{"formula": "Th3Ge2", "sg": "P4/mbm", "xc": "r2SCAN+rVV10", "total magnetic moment per atom [μB/atom]": 0.00}
{"formula": "Sc4HfN5", "sg": "R-3m", "xc": "r2SCAN", "shear modulus μ [GPa]": 175, "E-modulus [GPa]": 417}
{"formula": "Mg3MoN4", "sg": "Pmn21", "xc": "r2SCAN, for one domain at 0 K", "absolute value of the piezoelectric charge constant d33 along the c axis [pC/N]": 15.3}
{"formula": "Sc3InS6", "sg": "C2/c", "xc": "HSE06", "calculated Eg (direct) [eV]": 2.35, "crystal density [g/cm^3]": 3.35, "energy relative to competing phases [meV per atom]": 45}
{"formula": "Ca3MnO4", "sg": "R-3m", "xc": "r2SCAN", "total magnetic moment per atom [μB/atom]": 0.00}
{"formula": "Y3InS6", "sg": "R3", "case": "temperature: 300, mass of: Y, mass: 45.0", "xc": "Boltzmann equation in r2SCAN, with Y's mass set to 45", "r2SCAN Boltzmann-transport lattice thermal conductivity κ_lat at 300 K, averaged over x, y and z, with the mass of one element artificially changed [W/m·K]": 2.64, "maximum directional κL at 300 K from the r2SCAN phonon Boltzmann transport equation with one element's mass modified [W/m·K]": 2.84, "κ_lat along the lowest-conductivity axis (T = 300 K, BTE, r²SCAN, mass of one atomic species changed) [W/m·K]": 2.55, "lattice thermal conductivity anisotropy κ_max/κ_min at 300 K with one element's mass changed (BTE, r2SCAN)": 1.11, "r2SCAN BTE isotope-pure κph at T = 300 K, averaged over directions, with one element assigned a different mass [W/m·K]": 2.65, "average phonon linewidth-to-frequency ratio at 300 K from the r2SCAN Boltzmann transport equation with the mass of one element modified [%]": 2.50}
{"formula": "Ba2MgMoO6", "sg": "Fm-3m", "experiment": "highest zone-centre phonon 779 cm⁻¹ (powder, Raman)", "xc": "r2SCAN+U", "remark": "without LO-TO splitting", "highest optical phonon frequency at Γ [cm⁻¹]": 781}
{"formula": "ScVO3", "sg": "Ibca", "case": "temperature: 300", "xc": "Boltzmann equation in r2SCAN+U", "remark": "without scattering by spins", "average lattice thermal conductivity at 300 K (r2SCAN+U) [W/m·K]": 16.15, "lattice thermal conductivity along the least conductive direction at 300 K (BTE, r2SCAN+U) [W/m·K]": 14.98, "lattice thermal conductivity anisotropy κ_max/κ_min at 300 K (r2SCAN+U, BTE)": 1.12}
{"formula": "TeF4", "sg": "P212121", "experiment": "formation enthalpy -1032.2 kJ/mol (298 K)", "xc": "HSE06+D3", "ΔHf [eV per atom]": -2.13}
{"formula": "Ho2Te3", "sg": "Fddd", "xc": "HSE06", "remark": "4f levels left out", "calculated electronic band gap [eV]": 1.19}
{"formula": "Sc4S3", "sg": "Cmmm", "case": "(201) surface", "xc": "r2SCAN", "surface energy per unit area [J m⁻²]": 0.72}
{"formula": "CuTaO3", "sg": "C2/m", "xc": "Boltzmann equation in r2SCAN", "wave-like tunneling fraction of the lattice thermal conductivity at 300 K from the Boltzmann transport equation with r2SCAN [%]": 10.00, "anisotropy factor κ_lat(max)/κ_lat(min) at T = 300 K from the BTE with the r2SCAN meta-GGA": 2.73, "lattice contribution to the thermal conductivity along the least conducting axis at 300 K, calculated by solving the BTE with the r²SCAN functional [W/m·K]": 1.84, "mean fractional phonon linewidth at T = 300 K from r²SCAN Boltzmann transport calculations [%]": 3.11, "average κL (r2SCAN, 300 K) [W/m·K]": 3.13}